MgBe$_{8}$C$_{3}$N$_{2}$ (space group P$\bar{3}$m1, trigonal) was studied in r²SCAN+rVV10, where its calculated band gap equals 1.83 eV. RbRu2F6 (space group R-3m) was studied in r²SCAN, where its largest atomic moment equals 0.35 μB, its magnetisation equals 0.08 T, its size of the spin polarisation at Fermi level equals 100 % and its lead of parallel spins over the best other order equals 5 meV per magnetic atom. Within r²SCAN, KH2PO4 (space group Fdd2) is found to have an energy of formation of -1.96 eV/atom. In the lab, KH2PO4 (I-42d) shows a formation enthalpy of -362.7 kcal/mol (298 K, relative to white phosphorus). Within r²SCAN, BPS$_{4}$ (space group P$\bar{4}$2c, tetragonal) is found to have an electronic permittivity by r2SCAN of 4.77. Within r²SCAN, baddeleyite (ZrO$_{2}$) is found to have a shear modulus of 92 GPa and a Young's modulus of 237 GPa. Experiment gives ZrO2 (P21/c) a shear modulus of 97 GPa (monoclinic, polycrystal, extrapolated to zero porosity) and a Young's modulus of 240 GPa (monoclinic, ceramic). Sr$_{4}$TaP (space group P$\bar{3}$m1, trigonal) was studied in r²SCAN, where its volume equals 44.9 Å³/atom. ZnAl$_{2}$Si$_{2}$ (space group Pmma, orthorhombic) was studied in r²SCAN, where its volume equals 17.4 Å³/atom. ScSb$_{3}$S$_{6}$ (space group P2$_{1}$/m, monoclinic) was studied in r²SCAN+rVV10, where its volume equals 23.8 Å³/atom. Within r²SCAN+rVV10, RbN (space group Immm, orthorhombic) is found to have a largest atomic moment of 0.30 μB, a magnetisation of 0.00 T and a lead of parallel spins over the best other order of -27 meV per magnetic atom. Within r²SCAN+U, Cu$_{2}$FeSc$_{2}$RhO$_{7}$ (space group R3m, rhombohedral) is found to have a shear modulus of 51 GPa and a Young's modulus of 139 GPa. Al$_{2}$BiSb (space group R$\bar{3}$m, rhombohedral) was studied in r²SCAN+rVV10, where its volume equals 31.0 Å³/atom. Within r²SCAN, Pd$_{3}$B$_{2}$ (space group Pmn2$_{1}$, orthorhombic) is found to have an energy of formation of -0.20 eV/atom. ZnRh2SiS6 (space group Imma) was studied in r²SCAN, where its net moment equals 0.00 μB/atom. Within r²SCAN+U, CuZnMnGaO4 (space group I-4) is found to have a volume of 12.2 Å³/atom. The (010) surface of Zr3TaTc4C4 (space group Pma2) was studied in r²SCAN, where its work function equals 4.09 eV. MnF$_{4}$ (space group Cmce, orthorhombic) was studied in r²SCAN+U, where its density equals 3.72 g/cm³ and its energy above competing phases equals 57 meV/atom. Within r²SCAN+U, SrCa$_{2}$Cr$_{2}$O$_{7}$ (space group Cmcm, orthorhombic) is found to have a net moment of 0.00 μB/atom. Within PBEsol+DMFT at 600 K with a fixed double counting, V$_{2}$Mn$_{3}$Ga (space group P$\bar{3}$m1, trigonal) (double counting: fixed, bands: pbesol, kelvin: 600) is found to have a magnetic ions' share of the states at the poorer edge of the gap by DMFT, taken as 0 if there is no gap or a wide band sets it of 0.00 %. MnZr$_{3}$N$_{5}$ (space group P2$_{1}$/c, monoclinic) was studied in r²SCAN, where its energy of formation equals -1.52 eV/atom. Within r²SCAN+U, NiWSiO$_{6}$ (space group Pna2$_{1}$, orthorhombic) is found to have a calculated band gap of 3.30 eV. D019 Fe$_{3}$Sn was studied in r²SCAN, where its net moment equals 2.00 μB/atom. When Fe3Sn (P63/mmc) is measured, the net moment is 1.7 μB/atom (at 2 K, by SQUID magnetometry, on a single crystal). Within r²SCAN, La$_{2}$ZnIn (space group Fm$\bar{3}$m, cubic) (remark: the magnetic order is undecided) is found to have a net moment of 0.17 μB/atom. BaGa$_{2}$GeTe$_{5}$ (space group P$\bar{1}$, triclinic) was studied in r²SCAN, where its calculated band gap equals 0.80 eV. Within r²SCAN, Sr2ZnGeS5 (space group Pca21) is found to have a volume of 23.9 Å³/atom. Within r²SCAN+U, K$_{7}$Co$_{7}$O$_{16}$ (space group P$\bar{4}$, tetragonal) is found to have a net moment of 0.27 μB/atom. Ge$_{2}$Te$_{3}$ (space group C2/c, monoclinic) was studied in HSE, where its calculated band gap equals 0.78 eV. Zr$_{2}$TiN$_{4}$ (space group P2$_{1}$/m, monoclinic) was studied in r²SCAN, where its energy of formation equals -1.71 eV/atom. Within r²SCAN, GdVB$_{4}$ (space group P6/mmm, hexagonal) is found to have an energy of formation of -0.67 eV/atom. Si$_{3}$P$_{4}$ (space group P$\bar{3}$m1, trigonal) was studied in r²SCAN+rVV10, where its net moment equals 0.00 μB/atom. Ag$_{3}$ScGeO$_{5}$ (space group C2/m, monoclinic) was studied in r²SCAN, where its calculated band gap equals 0.82 eV. Within r²SCAN+rVV10, P$_{4}$O$_{6}$ (space group I$\bar{4}$, tetragonal) is found to have an energy of formation of -1.61 eV/atom. As measured, P4O6 (P21/m) has a formation enthalpy of -1640.1 kJ/mol (derived using P4O10 formation enthalpy of -2983.1 kJ/mol). Sc$_{2}$ZrTaN$_{5}$ (space group P1, triclinic) (no spin) was studied in r²SCAN, where its energy of formation equals -1.76 eV/atom.